Simulation summary

formula & space group & case & method & remark & result & experimental value \\
\hline
ordered Sn0.375Si0.125Ge0.5 & Cm, no. 8 & external pressure of 0.5 GPa & DFT-PBEsol & - & lowest zone-center optical phonon frequency (negative if imaginary) 29.76 cm-1 & - \\
ordered Sn0.9Si0.1 & R3m, no. 160 & +3% biaxial strain parallel to (0001), zero out-of-plane strain & DFT (LDA) & - & mean density of states in a window of roughly ±0.2 eV centred on E_F 0.092 states/eV per atom; strain-induced change in total energy 19.50 meV/atom; average in-plane normal stress (+ tensile, − compressive) 2.957 GPa & - \\
Sc4BiSb3 & Cmmm, no. 65 & - & AM05 & - & mean density of states in a window of roughly ±0.2 eV centred on E_F 0.196 states/eV per atom & - \\
YAl2GaN4 & Pmm2, no. 25 & - & DFT-PBEsol & - & heat of formation -1.1 eV/atom & - \\
BaSrLi & I4mm, no. 107 & - & HISS & - & calculated VBM–CBM gap 0.0 eV & - \\
Y3C & Immm, no. 71 & - & DFT-PBEsol & - & lowest zone-center optical phonon frequency (negative if imaginary) 107.7 cm-1 & - \\
Ni2B & P63/mmc, no. 194 & same cell size and shape as Pt2B & DFT-PBEsol & - & calculated VBM–CBM gap 0.0 eV & unstrained Ni2B (I4/mcm): band gap = 0 eV (metallic, no gap) \\
ScZnAg2 & P4mm, no. 99 & - & DFT-HSE06 & - & mean density of states in a window of roughly ±0.2 eV centred on E_F 0.418 states/eV per atom; mean Fermi speed 5.318 10⁵ m/s & - \\
Ag4Al & Immm, no. 71 & - & DFT-PBEsol & - & calculated VBM–CBM gap 0.0 eV & - \\
ZnSe & R3m, no. 160 & +2% biaxial strain parallel to (0001), zero out-of-plane strain & DFT-r2SCAN & without LO-TO splitting & highest-frequency Γ mode without LO–TO splitting 228 cm-1 & unstrained ZnSe (zincblende, F-43m): highest zone-centre phonon = 207 cm⁻¹ (Raman scattering) \\
Mn3Pt & Pm-3m, no. 221 & - & DFT-PBEsol & - & cell length a 3.593 Å; D_calc 12.88 g/cc; nearest-neighbor distance averaged over all atoms 2.541 Å; average bond length from Mn to its 12 closest atoms 2.541 Å & - \\
CuAl3As2Se2 & P-4m2, no. 115 & - & DFT-PBEsol & - & incompressibility 73 GPa & - \\